compound, space group, system, method, result, observed
cinnabar-type HgSe, P3121, -, r2SCAN, volume 28 Å³ per atom, HgSe (F-43m): volume 27.98 Å³/atom (diffraction)
zinc-blende MgSe, F-43m, -, HSE06, calculated least direct gap 3.64 eV; calculated band gap with spin-orbit coupling 3.50 eV, "band gap 4.05 eV (zinc blende, 300 K), band gap 4.0 eV (zincblende)"
Ba3TiO5, P4/ncc, -, r2SCAN, bulk modulus 57 GPa, -
tetragonal Mg3Rh2Pd2Bi, P4/nmm, -, r2SCAN, energy of formation -0.4 eV per atom, -
YNi4As2, P42/mnm, "(210) surface, no spin", r2SCAN, work function 3.7 eV, -
orthorhombic Cs2AgVTe4, Fddd, -, DD-r2SCANH with spin-orbit coupling, excess of the least direct gap over the band gap by DD-r2SCANH 0.13 eV, -
triclinic Au4PaSb3P8F48, P-1, start: r²SCAN, GW (G0W0 from r2SCAN), calculated band gap 7.7 eV, -
NaCuZnTe2, P3m1, -, SCAN, density 5.34 g/cm³, -